DFT results

crystal, symmetry, system, theory, remark, result, experiment
hexagonal ZnS, -, initial structure: wurtzite, DFT (PBE), -, volume 20.1 Å³/atom, volume = 19.81 Å³/atom (diffraction)
In2GaNAs2, P3m1, -, r2SCAN meta-GGA, -, density of states within about 0.2 eV of the Fermi level 0.145 states/eV per atom, -
CrPS4, -, sheet, DFT-LDA, -, calculated band gap 0.56 eV, -
Al2GeSiO7, Cm, -, SevenNet-0+D3(BJ) (machine-learned potential), without LO-TO splitting, top optical phonon 1098 cm-1, -
yttrium scandium indium nitride (Y6ScInN8), C2/m, -, PET-OMat-S (machine-learned potential), -, bulk modulus 157 GPa, -
WNiSi, Amm2, at 12 GPa, DFT (PBEsol), -, lattice constant a 7.503 Å; lattice constant b 4.726 Å; lattice constant c 7.917 Å; density 12.80 g/cm³; mean distance to the nearest neighbour 2.386 Å; shortest distance from Ni to its first shell of neighbours 2.222 Å, -
Zr6C5, C2/m, -, DFT (PBEsol), -, density of states within about 0.4 eV of the Fermi level 0.283 states/eV per atom, -
alpha-BiFeO3, -, -, DFT (PBEsol), -, largest spin moment on one atom 3.667 μB, "ordered moment = 3.7 μB (perovskite, for Fe, neutron diffraction)"
Hf2SSeTe2, P3m1, -, DFT-LDA, doubtful: it includes the strain energy of another functional's geometry, energy of formation -1.01 eV/atom, -
indium gallium aluminum arsenide (InGa3AlAs5), Imm2, -, DFT (PBE), -, density 4.856 g/cm³; mean distance to the nearest neighbour 2.510 Å; lattice constant a 4.120 Å; lattice constant b 4.123 Å; lattice constant c 29.21 Å; mean distance from the As site to its 4 nearest neighbours 2.527 Å, -
niobium zirconium oxide (NbZrO4), P4/mmm, +3.6% uniaxial deformation along [110], DFT (PBEsol), -, lattice constant a 3.602 Å; lattice constant c 4.932 Å; density 6.446 g/cm³; mean distance to the nearest neighbour 2.171 Å; shortest distance from O to its first shell of neighbours 2.165 Å; longest distance from O to its first shell of neighbours 2.602 Å, -
niobium carbide (NbC), F-43m, -0.75% uniaxial deformation along [111], DFT (PBEsol), -, "density of states within about 0.2 eV of the Fermi level 0.487 states/eV per atom; mean Fermi velocity 5.461 10⁵ m/s; energy relative to the unstrained cell 0.496 meV/atom; uniaxial stress, positive in tension -1.471 GPa", -
Rb2BaZnF6, P4/mmm, -, DFT-LDA, -, energy of formation -3.14 eV/atom, -
strontium bismuth tantalum oxide (Sr2BiTaO6), Pmm2, under an applied pressure of 6 GPa, DFT (PBEsol), -, volume 15.4 Å³/atom, -
AgP2BiS6, -, sheet, r2SCAN meta-GGA, -, calculated smallest direct gap 2.323 eV, -
indium gallium aluminum nitride (InGaAlN3), P3m1, -, DFT (PBEsol), -, hole mass (harmonic mean over directions) 0.563 m_e, -
LiNbO2, P63/mmc, -0.5% biaxial strain in the (11-20) plane, GLLB-SC, -, calculated smallest direct gap 2.349 eV, -
FePS3, C2/m, -, HSE06 hybrid DFT, not the ground state, largest spin moment on one atom 3.512 μB, "ordered moment = 4.52 μB (monoclinic layered, single crystal, for Fe, 2 K, single-crystal neutron diffraction)"
CuGaSSe, Cc, +1.2% biaxial strain in the (100) plane, AM05+U, -, volume 20.3 Å³/atom, -
VReSe2S2, -, "atomically thin sheet, uniaxial strain ε_yy = +0.5%, y in-plane and ⊥ shortest lattice vector", DFT (PBE), -, calculated band gap 1.03 eV, -
calcium scandium niobium oxide (Ca2ScNbO6), P4/mmm, at the lattice parameters of Sr2ScNbO6, DFT (PBE), -, calculated band gap 1.48 eV, -
tin phosphide (SnP3), R-3m, -, DFT (PBEsol), -, density of states within about 0.2 eV of the Fermi level 0.233 states/eV per atom, -
indium copper oxide (InCu3O2), R-3m, -, DFT (PBE), -, energy of formation -0.39 eV/atom, -
VWS2Se2, -, atomically thin sheet, DFT (PBEsol), -, mean distance to the nearest neighbour 2.394 Å; height between the outermost atoms 3.146 Å; lattice constant a 3.215 Å; lattice constant b 5.585 Å; mean distance from the V site to its 6 nearest neighbours 2.411 Å, -